Simulation summary

When the (10-14) surface of NaHoTe2 (R-3m) is calculated with DFT (r2SCAN), the r²SCAN ΔE_ads(O) is 0.714 eV, the OOH adsorption energy using the regularized-restored SCAN (r²SCAN) functional is 3.52 eV and the r²SCAN adsorption energy difference ΔE_O − ΔE_OOH is -2.81 eV.
When Ca3Co2V3O12 (C2/c) is calculated with r²SCAN+U (remark: the magnetic order is undecided), the largest atomic magnetic moment is 2.60 Bohr magnetons, the μ_0M_s is 0.17 T and the energetic preference for ferromagnetism over the lowest-lying alternative ordering is 0.0 meV per magnetic atom.
We ran DFT (r2SCAN) on a (331)-oriented SmCu4Ag surface (F-43m) and found that its surface energy γ is 1.55 J/m².
In the lab, ScVO4 (I41/amd) shows a bulk modulus of 178 GPa (zircon, 300 K, high-pressure powder XRD). When zircon scandium vanadate is calculated with DFT (r2SCAN), the K0 is 165 GPa.
We ran DFT (r2SCAN) on a (20-21)-oriented Zr2Ni3Si surface (P6_3/mmc) (non-spin-polarized) and found that its surface energy γ is 2.17 J/m².
When Hg2Cd2ZnSe5 (I-4m2) is calculated with HSEsol, the formation energy is -0.58 eV atom⁻¹.
We ran DFT (r2SCAN) on Y2FeAl3 (R-3m) and found that its formation energy is -0.43 eV atom⁻¹.
We ran DFT (r2SCAN) on a (112)-oriented Hg2CdSeS2 surface (Cm) and found that its surface energy γ is 0.29 J/m².
When Cd2SeS (P3m1) is calculated with a search for surface states (r²SCAN+rVV10) (remark: may differ on a face or cut of like energy), the computed extent of unoccupied surface states into the band gap is 0.00 eV, the computed extent of occupied surface states into the band gap is 0.13 eV and the computed total extent of surface states into the band gap is 0.13 eV.
When Ag2HgSiSe3S (Cm) is calculated with DFT (r2SCAN), the ε∞ (r2SCAN) is 8.17.
We ran DFT (r2SCAN) on the (110) surface of Ti2WGa (Fm-3m) (remark: on (110), with the saddle 0.46 eV below the gas) and found that its Ea(H2O(g) dissociative adsorption, r2SCAN) is 0.00 eV.
When a V_Mo× center in beta-molybdenum digermanide (I4/mmm) (Mo-rich) is calculated with DFT (r2SCAN), the E_f is 2.25 eV.